DFT results

ordered Rb₀.₅Li₀.₅Ta₀.₅Nb₀.₅O₃ in R3m; MACE-MPA-0+D3(BJ) (machine-learned potential); volume: 13.1 Å³ per atom
Mo₃NbTa in Cm, uniaxial strain ε = +1% along [010]; PBEsol; volume: 16.2 Å³ per atom
Ti₂GeO₆ in C2; MACE-MPA-0 (machine-learned potential); volume: 18.2 Å³ per atom
AlInO₃ in Pm3̄m, under an applied pressure of 6 GPa; revPBE; volume: 10.1 Å³ per atom
ordered Rb₀.₆Na₀.₄Br in I4/mmm, under biaxial strain of +1.5% in the (001) plane; RPBE; volume: 41.8 Å³ per atom
rocksalt ZrP, under an applied pressure of 2.5 GPa; PET-OMAD-S (machine-learned potential); volume: 17.6 Å³ per atom [measured: ZrP (Fm-3m) at ambient pressure: volume = 18.30 Å³/atom (diffraction)]
ZnO, under biaxial strain of +1.5% in the (0001) plane; PBE+D3(BJ); volume: 12.3 Å³ per atom [measured: unstrained ZnO (P63mc): volume = 11.90 Å³/atom (298 K, diffraction)]
galena (PbS) in Fm3̄m; optB88-vdW; volume: 27.4 Å³ per atom [measured: volume = 26.06 Å³/atom (250 K, diffraction)]